Simulation summary

Crystal, Space group, System, Method, Remark, Result, experiment
Th5Cu6, Cmmm, -, r2SCAN, -, crystallographic density Dx 10.70 g/cm3; E_compound − E_competing phases 16 meV/atom; cohesion energy 4.96 eV atom⁻¹; DOS at EF 0.86 per eV per atom, -
Zr4Co7Ge6, No. 229, -, r2SCAN, -, formation energy per atom -0.54 eV atom⁻¹, -
Sr8Cu3In4N5, No. 71, -, r2SCAN, -, volume per atom 22.4 Å3/atom, volume = 22.43 Å³/atom (diffraction)
Hf2Se, P63/mmc, -, "r²SCAN+rVV10, for the best-conducting or the mean polarisation", above a zero of ε1 at 0.53 eV that is too damped to count, lowest plasmon energy (best-conducting or mean polarization) 19.09 eV, -
TlSbO3, No. 148, -, optB86b-vdW, -, calculated bandgap energy 2.39 eV, -
ScZnIn, No. 189, -, r2SCAN, -, volume per atom 20.1 Å3/atom, -
Ag4Zn3 (103) surface, No. 139, -, r2SCAN, -, work function φ 4.22 eV, -
Y2Ag3, No. 139, -, r2SCAN, -, crystallographic density Dx 7.46 g/cm3; E_compound − E_competing phases 18 meV/atom; DOS at EF 0.63 per eV per atom, -
NaInCl4, No. 13, "temperature: 300, carriers: electrons, doping: 19", r2SCAN, -, "best-to-worst-axis S²σ ratio at 300 K from AMSET, at the electron concentration that maximizes the best-axis S²σ 1.5; peak n-type ZT at 300 K with an assumed lattice thermal conductivity 0.07; CBM deformation potential E_def 2.5 eV; high-frequency dielectric constant ε∞ used in the AMSET calculation 3.0", -
Sr2Cu2In, Immm, (011) surface, PBEsol, -, work function φ 2.36 eV, -
Al2S3, R-3c, -, r2SCAN, -, "max. principal κL (300 K, BTE, r2SCAN) 12.80 W/mK", -
CaF2, Fm-3m, -, r²SCAN+rVV10, without LO-TO splitting, highest Γ-point phonon frequency 334 cm^-1, "highest zone-centre phonon = 320 cm⁻¹ (fluorite, Raman spectroscopy)"